Task: estimate the DFT (PBEsol) result for Rb5AgO2Se in P4/mmm.
Answer: enthalpy of formation -0.98 eV atom⁻¹

Q: What does MACE-MPA-0 (machine-learned potential) give for CaBiS2Br in C2/m?
A: The enthalpy of formation is -1.29 eV atom⁻¹.

Q: What does DFT (PBEsol) give for BaRh2Sn in Pmmn?
A: The enthalpy of formation is -0.40 eV atom⁻¹.

Q: What does RPA@r2SCAN give for ordered MgSi0.5Ge0.5O3 in C2/m?
A: The enthalpy of formation is -2.58 eV atom⁻¹.

Task: estimate the DFT (PBEsol) result for RuTi2NbN4 in R3m.
Answer: enthalpy of formation -1.15 eV atom⁻¹

Q: What does optB88-vdW give for Ru5Al6 in Immm (remark: doubtful: it includes the strain energy of another functional's geometry)?
A: The enthalpy of formation is -0.57 eV atom⁻¹.

Q: What does PET-MAD-S 1.6 (machine-learned potential) give for ZrSiC2 in Pmc2_1?
A: The enthalpy of formation is -0.22 eV atom⁻¹.

Task: estimate the rVV10 result for TiAsSe4 in P2/m (remark: doubtful: it includes the strain energy of another functional's geometry).
Answer: enthalpy of formation -0.49 eV atom⁻¹

Task: estimate the HSE06 hybrid DFT result for Cu4Al3 in C2/m.
Answer: enthalpy of formation -0.16 eV atom⁻¹

Q: What does DFT (PBEsol) give for Ni7PdAl4 in Pm?
A: The enthalpy of formation is -0.54 eV atom⁻¹.

Task: estimate the SevenNet-l3i5 (machine-learned potential) result for InGaO3 in C2/c.
Answer: enthalpy of formation -1.72 eV atom⁻¹

Q: What does DFT-LDA give for AgSn in Pm-3m?
A: The enthalpy of formation is 0.10 eV atom⁻¹.

Task: estimate the r2SCAN meta-GGA result for TlVS2O8 in C2/m.
Answer: enthalpy of formation -1.76 eV atom⁻¹

Q: What does HSE06+D3(BJ) give for C14H12N2O4 in P-1 (remark: doubtful: it includes the strain energy of another functional's geometry)?
A: The enthalpy of formation is -0.27 eV atom⁻¹.

Q: What does HSE06 hybrid DFT give for AgZnTe2 in I-42d (remark: doubtful: it includes the strain energy of another functional's geometry)?
A: The enthalpy of formation is -0.23 eV atom⁻¹.

Q: What does DFT-LDA give for ordered Hg0.5Zn0.5Se in P6_3mc?
A: The enthalpy of formation is -0.41 eV atom⁻¹.

Q: What does DFT (PBEsol) give for ordered NbAl0.5Ga0.5 in P2/c?
A: The enthalpy of formation is -0.28 eV atom⁻¹.

Q: What does MS0 give for HgAlInSe2Te2 in C2 (remark: doubtful: it includes the strain energy of another functional's geometry)?
A: The enthalpy of formation is -0.51 eV atom⁻¹.

Q: What does r2SCAN meta-GGA give for CaCoCu4O6 in Pmm2 (remark: doubtful: it includes the strain energy of another functional's geometry)?
A: The enthalpy of formation is -1.20 eV atom⁻¹.

Q: What does r2SCAN meta-GGA give for ZrCo6Ge4Si2 in P-6m2 (remark: doubtful: it includes the strain energy of another functional's geometry)?
A: The enthalpy of formation is -0.30 eV atom⁻¹.

Task: estimate the r2SCAN meta-GGA result for Nb3Pt4 in I4/mmm.
Answer: enthalpy of formation -0.67 eV atom⁻¹

Q: What does DFT-LDA give for As4SeS2 in R-3m (remark: doubtful: it includes the strain energy of another functional's geometry)?
A: The enthalpy of formation is -0.10 eV atom⁻¹.

Q: What does r2SCAN meta-GGA give for ordered Rb0.5Li0.5HBrCl in C2 (ordering with C2 symmetry, 44% of pairs unlike)?
A: The enthalpy of formation is -1.27 eV atom⁻¹.

Q: What does DFT (PBEsol) give for GaSe in Fm-3m?
A: The enthalpy of formation is -0.39 eV atom⁻¹.
When GaSe (P-6m2) is measured, the formation enthalpy is -159 kJ/mol (298 K).